DFT results

intermetallic Co2NiIn3 (space group C2/m, #12) by DFT-PBEsol => lowest optical phonon frequency at Γ (imaginary shown as negative) 47.29 cm⁻¹
Se (space group P3121) by rev-vdW-DF2 (remark: doubtful) => unit-cell parameter a 4.113 Å, unit-cell edge length c 5.165 Å, average nearest-neighbour interatomic distance 2.459 Å, shortest Se–neighbor distance in the first coordination shell 2.459 Å, longest Se bond length in the first coordination shell 2.459 Å [observed: a = 4.364, c = 4.959 Å (grey, hexagonal (A8), 293 K)]
SiGe9 (space group I-4m2), +0.8% uniaxial strain along [110] by Tersoff (force field) (remark: without LO-TO splitting) => top zone-centre optical mode 431 cm⁻¹
LiF (lithium fluoride) (space group P63/mmc, #194) by DFT-r2SCAN => computed energy gap 8.5 eV [observed: LiF (Fm-3m): band gap = 13.6 eV (direct, at zone centre)]
MgLaGe2 (magnesium lanthanum germanide) (space group P4/mmm, #123) by MACE-MPA-0 (machine-learned potential) => stiffness matrix element C44 37.01 GPa, Voigt-Reuss-Hill Poisson ratio ν_VRH 0.241, aggregate compressional wave velocity V_P 4.240 km/s, speed of sound (shear waves, polycrystal) 2.475 km/s, Debye temperature from elastic constants 286.1 K
SnGe2Si2 (space group R3m, #160) by SevenNet-l3i5 (machine-learned potential) => bulk modulus 59 GPa
Y3GaO6 (yttrium gallium oxide) (space group Cmc21, #36), at 8 GPa by DD-r2SCANH+SOC => computed energy gap 6.8 eV [observed: Y3GaO6 (Cmc21) at ambient pressure: band gap = 5.49 eV (powder, UV-visible absorption)]
InGaS2 (indium gallium sulfide) (space group R3m, #160), +1% uniaxial strain along [0001] by HSE06+D3(BJ) => V/N 23 Å³/atom